## monoclinic Co₃Ni₂Si₁₀ in C2/m, -1% uniaxial deformation along [010]
MACE-MPA-0 (machine-learned potential) results
volume: 13.1 Å³/atom

## tetragonal lithium hydroxide in P4/nmm
PBEsol+D3(BJ)-ATM results
remark: without LO-TO splitting
highest zone-center phonon frequency: 3732 cm-1
lab value: highest zone-centre phonon = 3678 cm⁻¹ (powder, infrared absorption)

## orthorhombic K₂TiMoO₆ in Amm2
HSE results
computed band gap: 1.70 eV

## WMoTe₄, 2D sheet, biaxial in-plane strain ε = +1.6%
HSE results
computed band gap: 1.39 eV

## orthorhombic Na₂CoGeO₄ in Pmn2₁, +1% (100) biaxial strain
SevenNet-l3i5 (machine-learned potential) results
volume: 14.0 Å³/atom
lab value: unstrained Na2CoGeO4 (Pc): volume = 13.38 Å³/atom (diffraction)

## rock-salt zirconium carbide in Fm3̄m, at 10 gigapascals
PET-MAD-S 1.6 (machine-learned potential) results
volume: 12.6 Å³/atom
lab value: ZrC (Fm-3m) at ambient pressure: volume = 12.98 Å³/atom (298 K, diffraction)

## tetragonal RuNiAl₂ in P4/mmm, +1.6% uniaxial deformation along [001]
RPBE results
remark: without LO-TO splitting
highest zone-center phonon frequency: 349 cm-1

## tetragonal PbCaTi₂O₆ in I4̄2m
r²SCAN results
density: 6.198 g/cm³
mean distance to the nearest neighbour: 2.079 Å
lattice constant a: 5.463 Å
lattice constant c: 7.881 Å
mean distance from the Ti site to its 6 nearest neighbours: 1.965 Å

## monoclinic Ti₂MoFe in P2/m
GGA-PBE results
formation energy: -0.05 eV/atom

## 1T-platinum diselenide
PBE+D3(BJ) results
lattice constant a: 3.772 Å
lattice constant c: 4.820 Å
density: 9.871 g/cm³
mean distance to the nearest neighbour: 2.526 Å
lab value: a = 3.724, c = 5.062 Å (trigonal, C6), density = 9.53 g/cm³

## cubic CoNi₃Si₈ in Pm3̄m, -0.75% (001) biaxial strain
MACE-MPA-0 (machine-learned potential) results
energy relative to the unstrained cell: 0.911 meV/atom
mean in-plane stress, positive in tension: -1.476 GPa

## rock-salt rubidium iodide in Fm3̄m
r²SCAN results
density: 3.475 g/cm³
mean distance to the nearest neighbour: 3.702 Å
lattice constant a: 7.404 Å
mean distance from the Rb site to its 6 nearest neighbours: 3.702 Å
lab value: density = 3.564 g/cm³ (NaCl structure), a = 7.31 Å (rock salt, X-ray diffraction)

## 3C-SiC in F-43m
Tersoff (force field) results
transverse speed of sound in a polycrystal: 7.511 km/s
elastic Debye temperature: 1130 K
lab value: Debye temperature = 1200 K (3C, quoted as acoustic-phonon Debye temperature, approximate); SiC (phase not stated): transverse speed of sound = 7.49 km/s

## hexagonal BaY₂Zr in P6̄m2, +0.5% uniaxial deformation along [11̄00]
GGA-PBEsol results
density of states within about 0.2 eV of the Fermi level: 1.355 states/eV per atom
energy relative to the unstrained cell: 0.092 meV/atom
uniaxial stress, positive in tension: 0.231 GPa

## zinc-blende SiGe
HSE results
computed smallest direct gap: 2.282 eV

## trigonal Ga₂AlP₃ in P3m1, -1.2% uniaxial deformation along [11̄00]
HSE06@PBE results
computed smallest direct gap: 2.819 eV

## c-boron nitride
rev-vdW-DF2 results
density: 3.474 g/cm³
mean distance to the nearest neighbour: 1.568 Å
lattice constant a: 3.620 Å
shortest distance from B to another atom: 1.568 Å
lab value: density = 3.49 g/cm³ (cubic, polycrystal, compact pressed at 2440 C, no residual graphitic BN, water immersion), a = 3.615 Å (zincblende, 298 K)

## rutile SnO2 in P42/mnm
MACE-MPA-0 (machine-learned potential) results
remark: without LO-TO splitting
highest zone-center phonon frequency: 706 cm-1
lab value: highest zone-centre phonon = 773 cm⁻¹ (rutile (cassiterite), Raman)

## hexagonal AlB₂P₃ in P6̄m2
PBE+D3(BJ) results
density of states within about 0.4 eV of the Fermi level: 0.242 states/eV per atom

## cubic FeCoNi₂ in F4̄3m
optB88-vdW results
density of states within about 0.2 eV of the Fermi level: 1.173 states/eV per atom
mean Fermi velocity: 2.125 10⁵ m/s
spin polarisation near the Fermi level: -70.32 %
largest spin moment on one atom: 2.664 μB

## monoclinic manganese phosphorus trisulfide in C2/m, +1% (001) biaxial strain
vdW-DF results
largest spin moment on one atom: 4.389 μB
lab value: unstrained MnPS3 (monoclinic layered, antiferromagnetic, C2/m): ordered moment = 4.43 μB (for Mn, neutron powder diffraction)

## monoclinic Sn₃GeSi₂N₈ in Pm, +3% (001) biaxial strain
GGA-PBEsol results
mean electron effective mass: 0.23 m_e

## monoclinic SnCdGe₂N₄ in Cm
PET-OMat-S (machine-learned potential) results
volume: 14.2 Å³/atom

## trigonal ScInAl₂N₄ in P3m1, at 1.5 gigapascals
GGA-PBEsol results
remark: without LO-TO splitting
highest zone-center phonon frequency: 759 cm-1

## triclinic silica in P1
r²SCAN results
volume: 17.0 Å³/atom
lab value: volume = 14.74 Å³/atom (diffraction)

## rhombohedral GaAl₃O₆ in R3̄, +2% (0001) biaxial strain
GGA-PBEsol results
computed band gap: 4.28 eV
lab value: GaAl3O6 (alloy, R-3c): band gap = 7.88 eV (film, XPS energy-loss onset)

## monoclinic W₂Mo₅ in C2/m
GGA-PBE results
computed band gap: 0.00 eV

## orthorhombic IrCu₃ in Cmmm
PET-OMat-S (machine-learned potential) results
formation energy: 0.12 eV/atom

## ZrSiC2 in P63mc
HSE03 results
computed smallest direct gap: 1.138 eV

## rhombohedral Li₂TaNbO₆ in R3̄
TPSS results
remark: doubtful: it includes the strain energy of another functional's geometry
formation energy: -2.64 eV/atom

## germanium selenide, 2D sheet
WC results
remark: doubtful
ionization energy: 6.09 eV

## CdZn4S4Te in R3m, -1% biaxial strain in the (0001) plane
GGA-PBE results
energy relative to the unstrained cell: 1.930 meV/atom
mean in-plane stress, positive in tension: -1.167 GPa